## delta-WN (P-6m2), +1.5% biaxial strain in the (0001) plane
r2SCAN meta-GGA results
DOS near E_F (about ±0.2 eV): 0.483 states/eV per atom
mean carrier speed at the Fermi energy: 7.294 10⁵ m/s
strain energy per atom: 8.842 meV/atom
⟨σ_∥⟩ (tension positive): 9.527 GPa

## Ge4 Si1 Sn1 (P3m1), (11-20) plane strained biaxially by -2.25%
MACE-MPA-0 (machine-learned potential) results
lowest q = 0 optical phonon frequency ν_opt (minus sign if imaginary): 51.08 cm^-1

## Al2 Fe1 La3 O9 (P4/mmm)
DFT (PBE) results
remark: doubtful: the k-mesh, or the interpolation on it, may be too coarse
net magnetic moment μ: 0.16 Bohr magnetons per atom

## rutile-type CaBr2, uniaxial strain ∥ [110]: +1%
DFT (PBEsol) results
cell volume per atom: 33.0 Å³/atom
experiment: unstrained CaBr2 (Pnnm): volume 32.74 Å³/atom (diffraction)

## ordered In0.5Ga0.5Sb (P3m1)
DFT (PBEsol) results
lowest q = 0 optical phonon frequency ν_opt (minus sign if imaginary): 31.06 cm^-1

## O8 Pb2 Te1 W1 (I-4)
SevenNet-0 (machine-learned potential) results
bulk modulus: 66 GPa

## Mo3 Ni2 Ru1 Si3 (P3m1), (0001) plane strained biaxially by -0.5%
DFT (PBE) results
strain along the (0001) plane normal: 0.430 %

## GeSi3O8 (C2)
rigid-ion Morse (force field) results
cell volume per atom: 14.5 Å³/atom

## BaLaAl2Ge2 (Pmm2)
PET-MAD-S 1.6 (machine-learned potential) results
remark: without LO-TO splitting
highest optical phonon frequency at Γ: 361 cm^-1

## Ga4Te2SeS (P3m1)
SevenNet-l3i5+D3(BJ) (machine-learned potential) results
c44: 5.96 GPa
Voigt-Reuss-Hill Poisson ratio ν_VRH: 0.338

## Al4 Cu1 Ru1 (P4/mmm)
r2SCAN meta-GGA results
remark: doubtful: the k-mesh, or the interpolation on it, may be too coarse
DOS near E_F (about ±0.2 eV): 0.316 states/eV per atom

## La2 O6 Pb1 Sn1 (R-3)
MACE-MPA-0+D3(BJ) (machine-learned potential) results
cell volume per atom: 16.2 Å³/atom

## ordered Mg0.5Zn0.5O (P4/mmm), uniaxial strain ∥ [100]: -4.5%
DFT (PBE) results
strain energy per atom: 16.18 meV/atom
σ_uniaxial (tensile > 0): -12.01 GPa

## ordered Hg0.5Zn0.5S (P3m1), (11-20) plane strained biaxially by +1%
PET-OMat-S (machine-learned potential) results
strain energy per atom: 1.461 meV/atom
⟨σ_∥⟩ (tension positive): 0.995 GPa

## ordered Cd0.75Zn0.25S0.75Se0.25 (P3m1)
PET-MAD-S 1.6 (machine-learned potential) results
formation energy: -0.82 eV/atom

## B2 CoAl, (001) plane strained biaxially by +2%
r2SCAN meta-GGA results
remark: without LO-TO splitting
highest optical phonon frequency at Γ: 334 cm^-1

## ordered NiSi0.25Ge0.75 (Pm), (001) plane strained biaxially by +2%
PET-MAD-S 1.6 (machine-learned potential) results
cell volume per atom: 13.1 Å³/atom

## Ni1 Pd1 Si1 (F-43m)
DFT-LDA results
mean carrier speed at the Fermi energy: 7.200 10⁵ m/s
c11: 207.4 GPa
c12: 177.3 GPa
c44: -7.60 GPa

## Mn3RhN (Pm-3m), at 12 GPa
DFT (PBE) results
cell volume per atom: 10.3 Å³/atom

## ordered ZnIn0.5Ga1.5O4 (R-3m)
MACE-MPA-0 (machine-learned potential) results
formation energy: -1.85 eV/atom

## delafossite CuInO2 (R-3m), +1.6% biaxial strain in the (11-20) plane
PBEsol+D3 results
remark: without LO-TO splitting
highest optical phonon frequency at Γ: 627 cm^-1
experiment: unstrained CuInO2 (3-layer polytype, R-3m): highest zone-centre phonon 678 cm⁻¹ (powder, Raman)

## delafossite CuAlO2 (R-3m), (0001) plane strained biaxially by -0.8%
rigid-ion Morse (force field) results
cell volume per atom: 9.7 Å³/atom
experiment: unstrained CuAlO2 (R-3m): volume 10.04 Å³/atom (diffraction)

## HfZrS2Se2, sheet
DFT (PBE) results
ionization potential: 6.04 eV

## ordered In0.5Ga0.375Al0.125N (P-4), (001) plane strained biaxially by +2%
DFT (PBEsol) results
cell volume per atom: 13.3 Å³/atom

## TaWNi3Cu (R3m)
MACE-MPA-0 (machine-learned potential) results
formation energy: -0.03 eV/atom

## CdHg2S3 (P3m1)
Stillinger-Weber (force field) results
c44: 26.37 GPa
Voigt-Reuss-Hill Poisson ratio ν_VRH: 0.306
longitudinal acoustic velocity (polycrystalline average): 3.949 km s⁻¹
speed of sound (shear waves, polycrystal): 2.087 km s⁻¹
θ_D^el: 237.4 K

## Co1 Cs1 Ge1 O4 (Pna2_1)
PBE+U results
unit-cell edge length a: 9.679 angstrom
unit-cell edge length b: 9.707 angstrom
length of lattice vector c: 5.575 angstrom

## Ga1 Sb3 Se4 Te2, two-dimensional structure
PW91 results
calculated smallest valence-to-conduction band gap at the same k-point: 0.565 eV

## Bi2InGaO6 (P-3m1)
MACE-MPA-0 (machine-learned potential) results
c11: 60.06 GPa
c12: 202.8 GPa
c13: 73.12 GPa
c33: 178.9 GPa
c44: -16.05 GPa

## cubic perovskite RbCdCl3, fixed CsCdCl3 cell
PW91 results
bulk modulus: 27 GPa

## La3 Si2 (P4/mbm), (110) plane strained biaxially by -1.5%
DFT (PBE) results
cell volume per atom: 27.5 Å³/atom

## Mg1 Pb1 (Pmma)
DFT (PBE) results
remark: doubtful
DOS near E_F (about ±0.2 eV): 0.403 states/eV per atom